Simulation summary

When PtNi3SiGe3 in Pm (-0.8% uniaxial strain along [001]) is calculated with PBEsol, the density of electronic states g(E) within roughly 0.2 eV on either side of the Fermi level is 0.305 states/eV per atom, the energy difference ΔE with respect to the unstrained lattice is 0.397 meV atom⁻¹ and the uniaxial stress σ (positive in tension) is -1.135 GPa.

We ran PBEsol on ZrTi$_{3}$NbN$_{5}$ in No. 107 ((001) in-plane biaxial strain of +1.2%) and found that its density of electronic states g(E) within roughly 0.2 eV on either side of the Fermi level is 0.400 states/eV per atom, its energy difference ΔE with respect to the unstrained lattice is 6.055 meV atom⁻¹ and its direction-averaged in-plane stress σ$_{ip}$ (positive for tension) is 7.895 GPa.

We ran LDA on RbAgF$_{3}$ in No. 221 and found that its density of electronic states g(E) within roughly 0.2 eV on either side of the Fermi level is 0.257 states/eV per atom, its G$_{VRH}$ is 21.98 GPa, its modulus of elasticity (Hill average) is 60.52 GPa, its elastic stiffness c11 is 131.6 GPa, its elastic stiffness c12 is 57.06 GPa and its elastic stiffness c44 is 15.20 GPa.

When TaNbSe5 in I4mm is calculated with LDA, the density of electronic states g(E) within roughly 0.2 eV on either side of the Fermi level is 0.544 states/eV per atom.

When Sr$_{2}$CuCl$_{4}$I$_{2}$ in No. 139 is calculated with PBE, the density of electronic states g(E) within roughly 0.2 eV on either side of the Fermi level is 0.372 states/eV per atom.

We ran r2SCAN on Ag$_{2}$F$_{3}$ in No. 167 and found that its density of electronic states g(E) within roughly 0.2 eV on either side of the Fermi level is 1.086 states/eV per atom.

When Ca$_{2}$AuGe in No. 38 is calculated with LAK, the density of electronic states g(E) within roughly 0.2 eV on either side of the Fermi level is 0.503 states/eV per atom and the mean carrier speed at the Fermi energy is 4.161 10⁵ m/s.

When epsilon-FeSi-type nickel monosilicide (under uniaxial strain of +1.5% in the [110] direction) is calculated with PBE, the density of electronic states g(E) within roughly 0.2 eV on either side of the Fermi level is 0.343 states/eV per atom, the energy difference ΔE with respect to the unstrained lattice is 1.244 meV atom⁻¹ and the uniaxial stress σ (positive in tension) is 1.978 GPa.

When LiBiPb$_{2}$O$_{6}$ in No. 123 is calculated with PBEsol (remark: doubtful), the density of electronic states g(E) within roughly 0.2 eV on either side of the Fermi level is 0.107 states/eV per atom.

We ran PBEsol on Na$_{2}$Zn in No. 140 (in the unit cell of Na$_{2}$Au) (remark: doubtful) and found that its density of electronic states g(E) within roughly 0.2 eV on either side of the Fermi level is 0.399 states/eV per atom.

We ran r2SCAN on NiSn$_{4}$ in No. 68 and found that its density of electronic states g(E) within roughly 0.2 eV on either side of the Fermi level is 0.379 states/eV per atom.

When CoNi$_{2}$Cu in No. 156 is calculated with PBE, the density of electronic states g(E) within roughly 0.2 eV on either side of the Fermi level is 1.116 states/eV per atom, the mean carrier speed at the Fermi energy is 2.682 10⁵ m/s, the spin polarization near the Fermi level is -68.71 % and the largest on-site spin moment is 1.674 μB.

When CuGaOSe in No. 160 (P = 3 GPa) is calculated with WC, the density of electronic states g(E) within roughly 0.2 eV on either side of the Fermi level is 0.405 states/eV per atom and the mean carrier speed at the Fermi energy is 3.034 10⁵ m/s.

In the lab, AlAs (F-43m) shows a shear modulus of 42.4 GPa and a Young's modulus of 116 GPa. We ran r2SCAN on B1 aluminum arsenide and found that its density of electronic states g(E) within roughly 0.2 eV on either side of the Fermi level is 0.353 states/eV per atom, its mean carrier speed at the Fermi energy is 7.338 10⁵ m/s, its G$_{VRH}$ is 40.90 GPa, its modulus of elasticity (Hill average) is 106.7 GPa and its E − E$_{ZB}$ is 368.8 meV atom⁻¹.

We ran r2SCAN on NiPdSi$_{2}$ in No. 4 ((100) in-plane biaxial strain of +1.5%) and found that its density of electronic states g(E) within roughly 0.2 eV on either side of the Fermi level is 0.245 states/eV per atom, its energy difference ΔE with respect to the unstrained lattice is 2.643 meV atom⁻¹ and its direction-averaged in-plane stress σ$_{ip}$ (positive for tension) is 2.153 GPa.

Experimentally, unstrained MnO2 (P42/mnm) has an ordered moment of 2.34 μB (for Mn). When beta-MnO2 in P42/mnm (-1.5% biaxial strain in the (001) plane, other dimensions held) is calculated with LDA, the density of electronic states g(E) within roughly 0.2 eV on either side of the Fermi level is 0.253 states/eV per atom and the largest on-site spin moment is 2.537 μB.

When CoNi$_{2}$Ag$_{3}$ in No. 8 is calculated with PBEsol (remark: doubtful), the density of electronic states g(E) within roughly 0.2 eV on either side of the Fermi level is 1.435 states/eV per atom.

Measurements on Co4N (Pm-3m) find an ordered moment of 1.75 μB (film, for Co, 17 K, polarised neutron reflectivity at 0.5 T). When antiperovskite tetracobalt nitride (in the unit cell of Mn$_{4}$N) is calculated with r2SCAN, the density of electronic states g(E) within roughly 0.2 eV on either side of the Fermi level is 0.972 states/eV per atom, the spin polarization near the Fermi level is -77.46 % and the largest on-site spin moment is 2.082 μB.

We ran r2SCAN on CdCo$_{2}$O$_{3}$ in No. 156 (P = 16 GPa) and found that its density of electronic states g(E) within roughly 0.2 eV on either side of the Fermi level is 0.309 states/eV per atom, its spin polarization near the Fermi level is -63.13 % and its largest on-site spin moment is 2.535 μB.

When SbPt$_{7}$ in No. 225 is calculated with PBEsol, the density of electronic states g(E) within roughly 0.2 eV on either side of the Fermi level is 1.089 states/eV per atom.

When Ga2AlN2As in P3m1 (+3.6% uniaxial strain along [11-20]) is calculated with r2SCAN, the density of electronic states g(E) within roughly 0.2 eV on either side of the Fermi level is 0.127 states/eV per atom.

We ran WC on ZrTi$_{2}$CoSi$_{4}$ in No. 6 and found that its density of electronic states g(E) within roughly 0.2 eV on either side of the Fermi level is 0.594 states/eV per atom.

We ran LDA on GeSi$_{4}$C$_{4}$Sn in No. 156 ((0001) in-plane biaxial strain of +1.5%) (remark: doubtful) and found that its density of electronic states g(E) within roughly 0.2 eV on either side of the Fermi level is 0.206 states/eV per atom.

We ran LAK on Sn$_{2}$CGe in No. 115 and found that its density of electronic states g(E) within roughly 0.2 eV on either side of the Fermi level is 0.036 states/eV per atom.